Computed values

With optB88-vdW, we obtain for a Se_i^0 center in Zn3SeTe2 (space group P3m1) (24-atom host supercell, chemical potentials taken from the elemental phases) (remark: doubtful: it includes the strain energy of another functional's geometry) an energy of formation of 2.16 eV. With DFT (LDA), we obtain for a neutral Ag-on-Mg antisite in MgAgSb (space group I-4m2) (under +1.2% of biaxial strain in the (001) plane, 24-atom cell, from the pure elements) (remark: doubtful: it includes the strain energy of another functional's geometry) an energy of formation of 1.19 eV. With r²SCAN+rVV10, we obtain for an ultrathin sheet of WMoSe4 (space group Pmma) (2-layer) an ionisation energy of 5.23 eV. Calculations on NbNiAl2 (space group I-4m2) with DFT-PBEsol yield a formation energy from the elements of -0.27 eV per atom. With HSE06@PBE, we obtain for an ultrathin sheet of SnZnS2 a computed widest gap in the density of states around EF of 2.447 eV and a computed energy of the lowest unoccupied state relative to the highest occupied state of 2.447 eV. Calculations on In3AsSb2(010) (space group Imm2) (film thickness 20.7 Å) with DFT (r2SCAN) yield a computed electronic band gap of 0.41 eV. With DFT (LDA), we obtain for a H_O center (5-fold site) in RbNa2BO3 (space group Pmmn) (x_H = 16.7%) (remark: doubtful) a net μ_spin per cell of 0.003 μ_B and a maximum local spin moment of 0.000 μ_B. Calculations on Mg3Cd3S3TeSe2 (space group P31m) with DFT (LDA) yield an effective mass of electrons of 0.15 m0. Calculations on CdAl(10-10) (space group R-3m) (film thickness 3.4 Å) with DFT-PBEsol yield an E_vac − EF of 4.28 eV. Calculations on an ultrathin sheet of InGaS2 (space group R3m) (1 layer thick) with SevenNet-l3i5+D3(BJ) (machine-learned potential) yield a formation energy from the elements of -0.58 eV per atom. Calculations on the (001) surface of ZrTiO4 (space group P2/c) (7.6 Å film) with DFT-PBE yield a computed electronic band gap of 2.46 eV. Measurements on bulk ZrTiO4 (alloy, Pbcn) find a band gap of 3.65 eV (diffuse reflectance at room temperature). With PBE+D3(BJ), we obtain for Bi4Sb4SeS5Te6 (space group Pm) a formation energy from the elements of -0.30 eV per atom. With MACE-MPA-0 (machine-learned potential), we obtain for a Sc_Se^0 center (next to 2 Sc and 2 Zr) in Sc2ZrAs2Se2 (space group Pmmm) (28-atom host supercell, chemical potentials taken from the elemental phases) an energy of formation of -1.03 eV. With DFT-PBEsol, we obtain for a V_Te^0 center in trigonal Te (27-atom host supercell, chemical potentials taken from the elemental phases) (remark: doubtful) an energy of formation of 0.70 eV. In experiments on Te (P3121), the vacancy formation energy is 0.8 eV (single crystal, approximate, from quenched-in acceptor concentration attributed to vacancies, quenching). With DFT (r2SCAN), we obtain for a V_Br^0 center in a sheet of TaAsBr (36-atom host supercell, chemical potentials taken from the elemental phases) (remark: doubtful: it includes the strain energy of another functional's geometry) an energy of formation of 1.74 eV. With DFT (LDA), we obtain for NaAgSe (space group P4/nmm) an a of 4.132 Å and a lattice constant c of 7.096 Å. With DFT (LDA), we obtain for In5P2As3(11-20) (space group R3m) (film thickness 4.2 Å) an ionisation energy of 5.36 eV. With DFT-PBE, we obtain for GaSb3SeTe5 (space group Pm) a formation energy from the elements of -0.16 eV per atom. Calculations on TaSiC2(10-10) (space group P6_3mc) (film thickness 11.1 Å) with DFT-PBE yield a ⟨dNN⟩ of 1.929 Å, a z_max − z_min of the slab's atomic positions of 10.47 Å and a smallest interatomic separation of 1.806 Å. With DFT-PBEsol, we obtain for HfTiBN (space group R3m) a N(E) within ~0.4 eV of EF of 0.256 states/eV per atom. With hybrid DFT (HSE06), we obtain for Al4AsSb3(11-20) (space group R3m) (film thickness 8.5 Å) an ionisation energy of 5.41 eV. With DFT-PBE, we obtain for fluorite-type PtAl2 (space group Fm-3m) an a of 5.953 Å. In the lab, it shows a = 5.92 Å (cF12). With vdW-DF-C09, we obtain for LaYScAlO6 (space group R3) a formation energy from the elements of -3.74 eV per atom. Calculations on a V_N^0 center in anti-rutile Ti2N (24-site supercell) with TPSS yield a N(E) within ~0.4 eV of EF of 0.626 states/eV per atom.